Computed values

| Compound | Space group | System | Theory | Remark | Result | measured |
|---|---|---|---|---|---|---|
| ScBiSb2Se6 | - | two-dimensional (2D) nanosheet | DFT (r2SCAN) | - | directionally averaged hole effective mass (harmonic mean) 0.950 m_e | - |
| zinc-blende CdS | F-43m, cubic | -1% biaxial strain in the (001) plane | DFT (PBE) | - | min. optical phonon freq. at Γ (imag. as negative) 218.8 cm⁻¹ | - |
| delafossite YCuO2 | R-3m | - | MACE-MPA-0 (machine-learned potential) | - | volume 15.9 Å3/atom | - |
| GeBi2SeTe3 | - | two-dimensional (2D) nanosheet | GLLB-SC | - | calculated Eg (direct) 1.577 eV | - |
| Ga3PAs2 | Cm, monoclinic | - | DFT (PBE) | doubtful: it includes the strain energy of another functional's geometry | relative energy vs. the Cm ordering with 44% heteroatomic pairs 0.488 meV per atom | - |
| perovskite KNiF3 | Pm-3m | -0.8% biaxial strain in the (001) plane | CHGNet 0.3.0+D3(BJ) (machine-learned potential) | - | volume 13.0 Å3/atom | - |
| VW2NbS8 | Pmm2, orthorhombic | -0.75% biaxial strain in the (010) plane | PBE+D3(BJ) | doubtful | density of states within about 0.4 eV of the Fermi energy 0.439 states/eV per atom; spin polarization near EF -3.56 %; largest local magnetic moment (spin contribution) 0.186 μB | - |
| In2BSb3 | P-3m1, trigonal | +2% biaxial strain in the (11-20) plane, other dimensions held | DFT (r2SCAN) | - | mean nearest-neighbour (NN) spacing 2.910 angstrom; minimum first-shell distance around In 3.372 angstrom; longest In bond length in the first coordination shell 3.656 angstrom | - |
| gamma-TeO2 | P2_12_12_1, orthorhombic | +1% biaxial strain in the (100) plane | PBE0@PBE | - | calculated Eg (direct) 5.078 eV | unstrained TeO2 (alpha-TeO2 (paratellurite), P41212): smallest direct gap = 3.79 eV (powder, diffuse reflectance spectroscopy) |
| ordered Ga0.5Al0.5Sb0.75P0.25 | P3m1, trigonal | +1.5% biaxial strain in the (0001) plane | PET-OMat-S (machine-learned potential) | - | volume 28.3 Å3/atom | - |
| WVS3Se | P3m1 | - | DFT (LDA) | - | density of states within about 0.2 eV of the Fermi energy 0.535 states/eV per atom; largest local magnetic moment (spin contribution) 0.001 μB | - |
| ringwoodite (Mg2SiO4) | - | -2% biaxial strain in the (001) plane | PET-OMat-S (machine-learned potential) | - | energy relative to the unstrained structure 8.617 meV per atom; mean in-plane normal stress in the tension-positive convention -7.395 GPa | - |
| ordered Cd0.5Zn0.5Se | R3m, rhombohedral | on the lattice of CdZnS2 | DFT (PBEsol) | doubtful | average electronic part of the relative permittivity 7.591; static refractive index n(0) averaged over directions 2.755 | - |
| 4H-SiC | - | +1.2% biaxial strain in the (0001) plane | PET-OMAD-S+D3(BJ) (machine-learned potential) | without LO-TO splitting | top zone-centre optical mode 903 cm⁻¹ | unstrained SiC (3C (zinc blende), F-43m): highest zone-centre phonon = 797.5 cm⁻¹ (292 K, FTIR reflectance) |
| ReSTe | P-6m2, hexagonal | - | PBE+D3(BJ) | - | volume 20.2 Å3/atom | ReSTe (F-43m): volume = 21.11 Å³/atom (296 K, diffraction) |
| SrYPt4C4 | F222, orthorhombic | - | DFT (PBE) | - | density of states within about 0.2 eV of the Fermi energy 0.449 states/eV per atom | - |
| PtNi3SiGe3 | Pm | +1.6% biaxial strain in the (001) plane, other dimensions held | DFT (PBEsol) | - | calculated E_gap 0.00 eV | - |
| ordered AlP0.5As0.25Sb0.25 | Cm, monoclinic | - | PET-OMat-S (machine-learned potential) | without LO-TO splitting | top zone-centre optical mode 414 cm⁻¹ | - |
| cubic double perovskite Cs2NaBiI6 | - | +0.75% biaxial strain in the (111) plane | DFT (r2SCAN) | doubtful | directionally averaged hole effective mass (harmonic mean) 1.023 m_e | - |
| MoReS2Se2 | - | two-dimensional (2D) nanosheet, -0.75% biaxial strain in its plane | DFT (PBEsol) | - | density of states within about 0.2 eV of the Fermi energy 0.456 states/eV per atom; energy relative to the unstrained structure 1.333 meV per atom; average in-plane stress (tensile positive) -0.941 N/m | - |
| ordered GeS0.5Se0.5 | - | two-dimensional (2D) nanosheet, +4.8% biaxial strain in its plane | PET-MAD-S 1.6 (machine-learned potential) | doubtful: it relaxed to a cell whose proportions differ from the given one's by over 8% | energy relative to the unstrained structure 22.71 meV per atom; average in-plane stress (tensile positive) 1.548 N/m | - |
| GeSi2N4 | P2_1/m, monoclinic | +3% shear strain between [010] and [100] | PBE+D3(BJ) | - | directionally averaged hole effective mass (harmonic mean) 1.099 m_e | - |
| NbW2MoS8 | Pmm2 | +1% biaxial strain in the (010) plane | PBE+D3(BJ) | - | a 3.224 angstrom; cell length b 11.94 angstrom; c-axis length 5.593 angstrom; density 6.268 g/cm3; mean nearest-neighbour (NN) spacing 2.416 angstrom; minimum first-shell distance around Mo 2.417 angstrom | - |
| ordered Hf0.5Zr0.25Ti0.25O2 | R3m, rhombohedral | at 8 GPa | DFT (PBEsol) | - | calculated Eg (direct) 2.097 eV | - |